A 2D sheet of PtSSe (-3% biaxial strain in its plane) was studied in GFN1-xTB (tight binding), where its calculated smallest direct gap equals 1.313 eV.
Within r²SCAN, MgGeO2 (No. 129) (remark: doubtful) is found to have a directional harmonic mean hole mass ⟨1/mh*⟩⁻¹ of 3.099 m_0.
AgCrSe2 (No. 160) (+0.5% biaxial strain in the (0001) plane) was studied in GGA-PBE, where its net magnetization equals 0.8 μB/atom. In experiments on unstrained AgCrSe2 (hexagonal delafossite-type, polar R3m), the saturation moment per atom is 0.7 μB (single crystal, in a saturating field, pulsed-field magnetization).
Sr2TiVO6 (P4/mmm) was studied in MACE-MPA-0 (machine-learned potential), where its average volume per atom equals 12 Å³/atom.
Within GGA-PBEsol, WMoO6 (P21) (-3% uniaxial strain along [010]) (remark: doubtful) is found to have a lattice parameter c of 7.542 angstrom, a minimum first-shell distance around W of 1.766 angstrom and a longest center-to-vertex distance in the W coordination polyhedron of 2.153 angstrom.
Within GGA-PBEsol, LiCuO (No. 139) is found to have an energy relative to the Cmme phase of -143.8 meV per atom.
NbMn3P4O16 (No. 6) was studied in PBE+U, where its maximum site-projected spin moment equals 4.620 Bohr magnetons.
Hf2CSi (Imm2) was studied in MACE-MPA-0 (machine-learned potential), where its ΔEf equals -0.3 eV/atom.